When C54 titanium digermanide(1 0 0) surface in Fddd, No. 70 (3.7 Å film) is calculated with r²SCAN, the density of states within about 0.2 eV of the Fermi level is 0.656 states/eV per atom.
We ran DFT-LDA on the (010) surface of Ba2Sn in Pnma (11.4 Å film) (remark: doubtful: it includes the strain energy of another functional's geometry) and found that its surface energy is 0.53 J/m2.
We ran PBE+D3(BJ) on Mo2S3Se in C2/m, No. 12 and found that its lattice constant a is 25.08 Å, its lattice constant b is 3.180 Å, its lattice constant c is 5.501 Å, its density is 5.687 g/cm³, its mean distance to the nearest neighbour is 2.418 Å and its β of the conventional cell is 102.2 °.
When the (0001) surface of nickel subsulfide (Ni3S2) in R32, No. 155 (9.3 Å film) is calculated with r²SCAN, the density of states within about 0.2 eV of the Fermi level is 0.788 states/eV per atom.
We ran DFT-LDA on Al5Co2(0 0 1) surface in C2/m, No. 12 (5.9 Å film) and found that its mean distance to the nearest neighbour is 2.396 Å, its distance between the film's outermost nuclei is 5.324 Å and its shortest distance between two atoms is 2.386 Å.
When CoRh(11-20) surface in R-3m, No. 166 (3.9 Å film) is calculated with GGA-PBEsol, the density of states within about 0.2 eV of the Fermi level is 1.672 states/eV per atom, the spin polarisation near the Fermi level is -29.57 % and the largest spin moment on one atom is 2.050 μB.
When ZrGa2-type Al2Ti(0 1 0) surface (6.0 Å film) is calculated with GGA-PBE (remark: doubtful: it includes the strain energy of another functional's geometry), the surface energy is 1.55 J/m2.
When Cu2SnS3 in Cc is calculated with DFT-LDA, the lattice constant a is 6.527 Å, the lattice constant b is 11.29 Å, the lattice constant c is 6.547 Å, the density is 4.999 g/cm³, the mean distance to the nearest neighbour is 2.269 Å and the β of the conventional cell is 109.7 °. Measurements on it find a = 6.653, b = 11.537, c = 6.665 Å (single crystal, single-crystal X-ray diffraction, on the paper's own axes) and a density of 4.708 g/cm³ (monoclinic, single crystal, X-ray density).
We ran GGA-PBEsol on the (1 1 0) surface of iron monoaluminide (FeAl) in Pm-3m, No. 221 (10.1 Å film) and found that its work function is 4.65 eV.
When the (11-20) surface of Mg4SeTe3 in P3m1 (11.3 Å film) is calculated with DFT-LDA, the calculated smallest direct gap is 2.268 eV.
When the (100) surface of CsPbBr3 in I4/mcm (12.5 Å film) is calculated with GGA-PBE, the calculated band gap is 2.33 eV.
When a substitutional lanthanum impurity at the calcium site (8-fold site) in MgSrCa2Si2 in P2_1/c, No. 14 (1 in 8) is calculated with GGA-PBE, the lattice constant a is 9.983 Å, the lattice constant b is 8.871 Å, the lattice constant c is 7.469 Å, the mean distance from the doped site to its 8 nearest neighbours is 3.332 Å and the change in volume per atom is 0.590 %.